Within GGA-PBEsol, TaNbMoC2 (tantalum niobium molybdenum carbide) (R3m) is found to have an E_f of -0.50 eV per atom.
rock-salt SrO (Fm-3m) was studied in GGA-PBEsol, where its cell volume per atom equals 16.8 Å^3/atom. Experimentally, SrO (Fm-3m) has a volume of 17.19 Å³/atom (298 K, diffraction).